First-principles data

tetragonal Li₄O₈Si₃ (space group P4̄) was studied in HSE06, where its theoretical smallest direct gap equals 7.47 eV.
As measured, CaSn2F6 (P-1) has a volume of 16.73 Å³/atom (diffraction). orthorhombic CaSn₂F₆ (calcium tin fluoride) (space group Pnnm) was studied in PBE, where its V/N equals 25.7 Å^3/atom.